| crystal | space group | system | measured | method | result |
|---|---|---|---|---|---|
| ordered Mg0.5Zn0.5Te0.5Se0.5 | R3m | - | - | HSE06 hybrid DFT | calculated band gap 2.45 eV |
| potassium copper selenide KCuSe2 | Pnma | - | - | rev-vdW-DF2 | formation energy -0.54 eV atom⁻¹ |
| Ti2Mn | Fd-3m | - | - | r2SCAN meta-GGA | bulk modulus B0 97 GPa |
| ordered ZnTe0.25S0.75 | Pmn21 | - | - | phonons at Γ and the response to a field (r²SCAN+rVV10) | ε_static as supplied to AMSET 9.1; ħω_po 38 meV |
| aragonite CaCO3 | - | - | - | r²SCAN's bands fitted to HSE06's (with spin-orbit coupling) | energy gap Eg of the band structure used, at the HSE06+SOC level 6.26 eV |
| ordered Ba4.5Ca1.5La2Fe4O15 | P1 | - | - | HSE06, on the structure from r²SCAN+U | optical permittivity ε_opt 4.13 |
| intermetallic LaIrSn(20-21) surface | P-62m | - | - | r2SCAN meta-GGA | surface energy 1.11 J/m² |
| chalcopyrite CaGeN2 | - | - | - | perturbation theory (r²SCAN) | electronic dielectric constant supplied to AMSET 5.2 |
| ordered In0.5Al0.5N | Pmc21 | - | - | r²SCAN+rVV10 | magnetic moment per atom 0.00 Bohr magnetons per atom |
| Nd2BiO2 | I4/mmm | - | - | DFT (PBEsol) | bulk modulus B0 69 GPa |
| BiBO3 | P21/c | - | - | r²SCAN+rVV10 | magnetic moment per atom 0.00 Bohr magnetons per atom |
| rock-salt CaTe | Fm-3m | - | optical gap = 4.1 eV | DD-RSH-CAM with spin-orbit coupling | calculated band gap 2.43 eV |
| niobium gallium carbide Nb6GaC4 | P63/mmc | - | - | r2SCAN meta-GGA | hyperbolic window width ΔE 0.00 eV; metric chroma (C*) 4; CIELAB lightness 80; CIELAB red–green component -2; b* component in CIE L*a*b* color space 4; smallest principal plasma frequency ħω_p 3.05 eV |
| strontium zirconium oxide Sr6ZrO8 | Fm-3m | - | - | HSE06 hybrid DFT | calculated minimum direct band gap 5.32 eV |
| zinc nickel oxide ZnNi9O10 | P-1 | - | - | r²SCAN+U, with HSE06's ε∞ | εs 12.5 |
| intermetallic Au2HgIn2Sn(01-15) surface | R3m | - | - | r2SCAN meta-GGA | surface energy 0.58 J/m² |
| Fe5GaAl2 | I4/mmm | no spin | - | r2SCAN meta-GGA | theoretical density 7.52 g/cm3; energy of cohesion 3.92 eV atom⁻¹; DOS at EF 1.753 per eV per atom |
| ZnAlSbTe | Pmn21 | temperature: 300, mass of: Zn, mass: 27.0 | - | Boltzmann equation in the hybrid HSE06, with Zn's mass set to 27 | off-diagonal share of the phonon thermal conductivity at 300 K in an HSE06 BTE calculation with the mass of one atomic species changed 0.31 %; 4ph share of the total scattering rate of heat-carrying phonons at 300 K (HSE06 phonon BTE, mass substitution on one element) 15.5 %; phonon mean free path at 50% cumulative lattice thermal conductivity at 300 K (BTE, HSE06, one element's mass changed) 236.0 nm; κL along a at 300 K (HSE06 BTE, one element's mass changed) 23.22 W/m-K; lattice thermal conductivity along the b axis at 300 K from the Boltzmann transport equation in HSE06 with the atomic mass of one element changed 21.80 W/m-K; c-axis κL at 300 K (HSE06, phonon BTE, one element's mass modified) 21.28 W/m-K |
| Mo3Te4 | R-3 | - | - | r²SCAN, from the optical spectrum | Drude plasma energy ħω_p 0.96 eV |
| ScSbS3 | Pnma | - | - | HSE06 hybrid DFT | calculated band gap 2.11 eV |
| strontium calcium tungsten nitride SrCa2WN4 | Pbca | - | - | HSE06 hybrid DFT | formation energy -1.05 eV atom⁻¹ |
| molybdenum chromium boride MoCr2B4 | Immm | - | - | r2SCAN meta-GGA | calculated band gap 0.00 eV |
| AgBe2GaTe4 | I-42m | - | - | HSE06+D3 | magnetic moment per atom 0.00 Bohr magnetons per atom |
| ZnGaPS | R3m | - | - | r2SCAN meta-GGA | optical permittivity ε_opt 7.25; lowest optical phonon frequency at Γ 78 cm^-1; maximum phonon frequency ω_max at Γ (with NAC) 403 cm^-1; average frequency of the IR-active modes 293 cm^-1 |
| ScZr2N3 | P-3m1 | (10-13) surface | - | r2SCAN meta-GGA | E_vac − EF 2.28 eV |
| Cs2SnGe3O9 | P63/m | - | - | r2SCAN meta-GGA | formation energy -1.94 eV atom⁻¹ |
| calcium cadmium arsenide CaCd2As2 | P-3m1 | - | - | r2SCAN meta-GGA | magnetic moment per atom 0.00 Bohr magnetons per atom |
| iron germanide Fe13Ge2 | P-1 | - | - | r2SCAN meta-GGA | mean atomic volume 11.9 A^3/atom |
| intermetallic Sc6MgNi2(101) surface | Immm | no spin | - | r2SCAN meta-GGA | E_vac − EF 3.57 eV |
| Ca3Mg2In | P-3m1 | - | - | r2SCAN meta-GGA | formation energy -0.27 eV atom⁻¹ |
| Mn2CrSbO6 | R3 | - | - | r²SCAN+U | shear modulus of elasticity 60 GPa; Young's modulus E 160 GPa |
| copper manganese vanadium oxide CuMnVO4 | Cmcm | temperature: 300 | - | Boltzmann equation in PET-OMat, on a structure that the potential relaxed and DFT didn't | mean relative phonon linewidth at 300 K (BTE, machine-learning potential) 26.20 % |